Simulation summary

[r2SCAN] Ba2MgMoO6 in Fm-3m: magnetization M = 0.00 Bohr magnetons per atom
[r2SCAN] CuCeSe2 in P21/c, No. 14: magnetization M = 0.25 Bohr magnetons per atom
[r2SCAN] MoGaSb in P4/nmm: magnetization M = 0.00 Bohr magnetons per atom
[PBEsol] InNaRb2H6 in Fm-3m, No. 225: magnetization M = 0.00 Bohr magnetons per atom
[r2SCAN+U] CoAsO4 in I41md: magnetization M = 0.00 Bohr magnetons per atom
[r2SCAN+rVV10] Pd3Se5Cl in P31m, No. 157: magnetization M = 0.00 Bohr magnetons per atom
[r2SCAN] Zr2FeCo3 in R-3m: magnetization M = 0.87 Bohr magnetons per atom
[r2SCAN] SrEuNb2O6 in Imm2: magnetization M = 0.69 Bohr magnetons per atom
[r2SCAN] UEu2CaN4 in I4/mmm, No. 139: magnetization M = 1.75 Bohr magnetons per atom
[r2SCAN+rVV10] MnSb2O6 in P42/mnm: magnetization M = 0.00 Bohr magnetons per atom [measured: MnSb2O6 (trigonal chiral layered, P321): saturation moment per atom = 0.5444 μB (powder, in a saturating field, 2.4 K, pulsed-field magnetisation)]
[r2SCAN] Co7FeH in F-43m, No. 216: magnetization M = 1.70 Bohr magnetons per atom
[r2SCAN] SrCo2H6 in P4/mmm: magnetization M = 0.22 Bohr magnetons per atom
[r2SCAN+rVV10] CeLi2I6 in P-31m, No. 162: magnetization M = 0.00 Bohr magnetons per atom
[r2SCAN] GaLiO2 in P41212, No. 92: magnetization M = 0.00 Bohr magnetons per atom
[r2SCAN] Be2Mo5B4 in Cmmm, No. 65: magnetization M = 0.00 Bohr magnetons per atom
[PBE] Zr3Ir in I-42m: magnetization M = 0.00 Bohr magnetons per atom
[r2SCAN+U] TlCoO2 in I-42d: magnetization M = 0.00 Bohr magnetons per atom
[r2SCAN] BaK2Ge4 in R3m, No. 160: magnetization M = 0.00 Bohr magnetons per atom
[r2SCAN] rock-salt SrO in Fm-3m: magnetization M = 0.00 Bohr magnetons per atom
[r2SCAN+U] IrNiO3 in P-1, No. 2: magnetization M = 0.00 Bohr magnetons per atom
[r2SCAN+U] Zn3FeAlO6 in R3m: magnetization M = 0.00 Bohr magnetons per atom
[r2SCAN+D4] PH2Cl in Pnma: magnetization M = 0.00 Bohr magnetons per atom
[r2SCAN] ErS2 in P4/nmm, No. 129 (remark: 4f moments left out): magnetization M = 0.00 Bohr magnetons per atom
[r2SCAN+rVV10] Ag4V2O7 in R-3: magnetization M = 0.00 Bohr magnetons per atom
[PBE] layered LiCoO2 in R-3m: magnetization M = 0.00 Bohr magnetons per atom
[r2SCAN+U] Rb4Co3O8 in P-4 (remark: the magnetic order is undecided): magnetization M = 0.00 Bohr magnetons per atom
[r2SCAN] NiCo2MnC in P4/mmm, No. 123: magnetization M = 1.54 Bohr magnetons per atom
[r2SCAN+rVV10] B1 MgSe: magnetization M = 0.00 Bohr magnetons per atom
[r2SCAN] AgCs2FrAt4 in Cm, No. 8: magnetization M = 0.00 Bohr magnetons per atom
[r2SCAN+D4] H2Si2O3 in R-3, No. 148: magnetization M = 0.00 Bohr magnetons per atom
[r2SCAN] SnPt2Th2 in Cmmm, No. 65: magnetization M = 0.00 Bohr magnetons per atom
[r2SCAN] MnLaSiF in P4/nmm, No. 129: magnetization M = 0.00 Bohr magnetons per atom